Task: estimate the r2SCAN meta-GGA result for Ga3N2P (Imm2).
Answer: density 5.315 g/cm³, mean distance to the nearest neighbour 2.022 Å, lattice constant a 3.406 Å, lattice constant b 10.26 Å, lattice constant c 4.793 Å and mean distance from the Ga site to its first shell of neighbours 1.997 Å

Task: estimate the GGA-PBEsol result for trigonal Hf2ZrC2N (P-3m1).
Answer: density 11.10 g/cm³, mean distance to the nearest neighbour 2.273 Å, lattice constant a 3.248 Å, lattice constant c 7.963 Å and mean distance from the Zr site to its 6 nearest neighbours 2.338 Å

Experimentally, AgAlS2 (I-42d) has a density of 3.94 g/cm³ (chalcopyrite) and a = 5.7, c = 10.26 Å (chalcopyrite, 298 K).
Q: What does GGA-PBEsol give for chalcopyrite silver aluminum sulfide (I-42d)?
A: The density is 3.996 g/cm³, the mean distance to the nearest neighbour is 2.324 Å, the lattice constant a is 5.627 Å, the lattice constant c is 10.45 Å and the mean distance from Ag to its 4 nearest neighbours is 2.509 Å.

As measured, unstrained V (bcc, Im-3m) has a density of 6.1 g/cm³.
Q: What does GGA-PBEsol give for cubic vanadium (V) (Im-3m) (ε_biax = +0.75% in the (110) plane)?
A: The density is 6.507 g/cm³, the mean distance to the nearest neighbour is 2.550 Å, the shortest distance from V to its first shell of neighbours is 2.550 Å, the longest distance from V to its first shell of neighbours is 2.581 Å and the strain normal to the (110) plane is -1.055 %.

When unstrained Ge (α, Fd-3m) is measured, the density is 5.32 g/cm³.
Q: What does GGA-PBEsol give for germanium-I (ε_biax = +1.5% in the (001) plane)?
A: The density is 5.194 g/cm³, the mean distance to the nearest neighbour is 2.471 Å, the shortest distance from Ge to its first shell of neighbours is 2.471 Å, the longest distance from Ge to its first shell of neighbours is 2.471 Å and the strain normal to the (001) plane is -1.157 %.

Task: estimate the GGA-PBEsol result for tetragonal AgRh (P4/mmm).
Answer: density 11.62 g/cm³, mean distance to the nearest neighbour 2.686 Å, mean distance from Rh to its 12 nearest neighbours 2.776 Å and mean distance from Ag to its 12 nearest neighbours 2.776 Å

Q: What does GGA-PBEsol give for TaMo2CN2 (P3m1)?
A: The density is 11.13 g/cm³, the mean distance to the nearest neighbour is 2.171 Å, the lattice constant a is 2.897 Å, the lattice constant c is 8.477 Å and the mean distance from the Mo site to its 6 nearest neighbours is 2.168 Å.

Task: estimate the GGA-PBEsol result for monoclinic Cu3In2GaO6 (C2/m).
Answer: density 6.378 g/cm³, mean distance to the nearest neighbour 1.904 Å, lattice constant a 5.533 Å, lattice constant b 9.592 Å, lattice constant c 6.044 Å and β of the conventional cell 108.0 °

Task: estimate the GGA-PBEsol result for trigonal CaBe2Sb2 (P-3m1).
Answer: density 4.632 g/cm³, mean distance to the nearest neighbour 2.619 Å, lattice constant a 4.160 Å, lattice constant c 7.214 Å and mean distance from the Sb site to its 4 nearest neighbours 2.508 Å

Q: What does GGA-PBEsol give for tetragonal WNb3 (P4/mmm)?
A: The density is 11.32 g/cm³, the mean distance to the nearest neighbour is 2.792 Å, the lattice constant a is 3.232 Å, the lattice constant c is 6.492 Å and the mean distance from the Nb site to its 8 nearest neighbours is 2.811 Å.

When unstrained ZnSe (sphalerite, F-43m) is measured, the density is 5.28 g/cm³.
Task: estimate the GGA-PBEsol result for sphalerite zinc selenide (ε_biax = +1.5% in the (001) plane).
Answer: density 5.312 g/cm³, mean distance to the nearest neighbour 2.448 Å, shortest distance from Se to its first shell of neighbours 2.448 Å, longest distance from Se to its first shell of neighbours 2.448 Å and strain normal to the (001) plane -1.821 %

In experiments on Ag (P63/mmc), a = 2.93, c = 4.79 Å (diffraction). In experiments on Ag (phase not stated), the density is 10.5 g/cm³ (293 K, cubic).
Task: estimate the GGA-PBEsol result for hcp Ag (P63/mmc) (started as hcp).
Answer: density 10.75 g/cm³, mean distance to the nearest neighbour 2.850 Å, lattice constant a 2.850 Å, lattice constant c 4.738 Å and shortest distance from Ag to another atom 2.850 Å

Q: What does GGA-PBEsol give for tetragonal Li2GeN2 (I4/mmm)?
A: The density is 2.650 g/cm³, the mean distance to the nearest neighbour is 1.841 Å, the lattice constant a is 3.723 Å, the lattice constant c is 10.36 Å and the mean distance from the Ge site to its 2 nearest neighbours is 1.690 Å.

Task: estimate the GGA-PBEsol result for zinc-blende SiGe (F-43m) (-1.5% biaxial strain in the (001) plane).
Answer: density 4.014 g/cm³, mean distance to the nearest neighbour 2.383 Å, shortest distance from Ge to its first shell of neighbours 2.383 Å, longest distance from Ge to its first shell of neighbours 2.383 Å and strain normal to the (001) plane 1.133 %

Q: What does GGA-PBEsol give for tetragonal Al2Ge (I4/mcm)?
A: The density is 3.864 g/cm³, the mean distance to the nearest neighbour is 2.712 Å, the lattice constant a is 5.415 Å, the lattice constant c is 7.422 Å and the mean distance from the Al site to its 15 nearest neighbours is 3.260 Å.

Q: What does GGA-PBEsol give for cubic CsK3I4 (Pm-3m)?
A: The density is 3.333 g/cm³, the mean distance to the nearest neighbour is 3.614 Å, the lattice constant a is 7.227 Å, the mean distance from K to its 6 nearest neighbours is 3.614 Å and the mean distance from Cs to its 6 nearest neighbours is 3.614 Å.

Task: estimate the GGA-PBEsol result for Al3PSb2 (Imm2).
Answer: density 3.782 g/cm³, mean distance to the nearest neighbour 2.475 Å, lattice constant a 4.194 Å, lattice constant b 12.58 Å, lattice constant c 5.917 Å and mean distance from the Al site to its 4 nearest neighbours 2.572 Å

Q: What does GGA-PBEsol give for cubic TiGa (Pm-3m)?
A: The density is 6.372 g/cm³, the mean distance to the nearest neighbour is 2.710 Å, the lattice constant a is 3.129 Å and the mean distance from the Ga site to its 8 nearest neighbours is 2.710 Å.

Q: What does GGA-PBEsol give for tetragonal TiSiN (I41md)?
A: The density is 4.516 g/cm³, the mean distance to the nearest neighbour is 1.947 Å, the lattice constant a is 4.164 Å, the lattice constant c is 7.631 Å and the mean distance from the Si site to its 3 nearest neighbours is 2.014 Å.

In the lab, LuTl3 (Pm-3m) shows a = 4.653 Å (diffraction).
Q: What does GGA-PBEsol give for cubic LuTl3 (Pm-3m)?
A: The density is 13.07 g/cm³, the mean distance to the nearest neighbour is 3.284 Å, the lattice constant a is 4.644 Å and the mean distance from the Tl site to its 12 nearest neighbours is 3.284 Å.

Q: What does r2SCAN meta-GGA give for tetragonal Sr2ZnAs2 (I4/mmm)?
A: The density is 4.053 g/cm³, the mean distance to the nearest neighbour is 2.610 Å, the lattice constant a is 4.514 Å, the lattice constant c is 15.71 Å and the mean distance from the As site to its first shell of neighbours is 2.278 Å.

Task: estimate the GGA-PBEsol result for orthorhombic HfTiN (Pmn21).
Answer: density 9.803 g/cm³, mean distance to the nearest neighbour 2.123 Å, lattice constant a 3.119 Å, lattice constant b 5.152 Å, lattice constant c 5.067 Å and mean distance from the Hf site to its 3 nearest neighbours 2.209 Å

Task: estimate the GGA-PBEsol result for tetragonal K2HF (P4/mmm).
Answer: density 2.075 g/cm³, mean distance to the nearest neighbour 2.694 Å, mean distance from F to its 6 nearest neighbours 2.698 Å and mean distance from H to its 6 nearest neighbours 2.698 Å

As measured, MgSe (P63mc) has a = 4.145, c = 6.723 Å (hexagonal). As measured, MgSe (rock salt, Fm-3m) has a density of 4.2 g/cm³.
Task: estimate the GGA-PBEsol result for B4 magnesium selenide.
Answer: density 3.278 g/cm³, mean distance to the nearest neighbour 2.569 Å, lattice constant a 4.221 Å, lattice constant c 6.783 Å and shortest distance from Mg to another atom 2.569 Å